GeSi4C4Sn (Imm2, no. 44), +1% biaxial strain in the (001) plane by PBE => lattice constant a 3.159 Å, b 18.19 Å, lattice constant c 4.616 Å, mass density 4.402 g/cm3, ⟨d_NN⟩ 2.000 Å, shortest Si–X distance (X in the first shell) 1.883 Å
tetragonal GeO2, +2% uniaxial strain along [100], other dimensions held by HSE06+D3(BJ) => calculated lowest direct band-gap energy E_dir 3.321 eV; vs expt.: unstrained GeO2 (rutile, P42/mnm): band gap = 4.68 eV (10 K, optical absorption)
NbTaO5 (Pmn21, no. 31) by PET-OMat-S (machine-learned potential) => volume 14 Å³ per atom
Al3Cu (C2/m, no. 12) by RPBE => volume 15 Å³ per atom
YAlO3 (R-3c) by HSE06@PBE => calculated lowest direct band-gap energy E_dir 7.088 eV
LiF (Fm-3m), +0.5% uniaxial strain along [001] by MACE-MPA-0 (machine-learned potential) => volume 9 Å³ per atom; vs expt.: unstrained LiF (Fm-3m): volume = 8.17 Å³/atom (diffraction)
GaTe, 2D sheet, on the lattice of GaSe by LDA (remark: doubtful) => orientationally averaged effective hole mass (harmonic average) 0.168 m_e
Ag5Cl4Br (C2/m, no. 12) by MACE-MPA-0 (machine-learned potential) => ΔH_f -0.5 eV/atom
Fe3TiLi4O8 (C2/m, no. 12) by r2SCAN => net magnetization 0.3 μ_B/atom
TiLi4CO6 (C2, no. 5) by MS2 (remark: doubtful) => m_e* 7.14 m_e
rokühnite (H4FeO2Cl2) by PBE+U => maximum local spin moment 3.397 μB
La2AuAgAl6 (P4mm), -2% uniaxial strain along [010] by PET-OMAD-S (machine-learned potential) => volume 20 Å³ per atom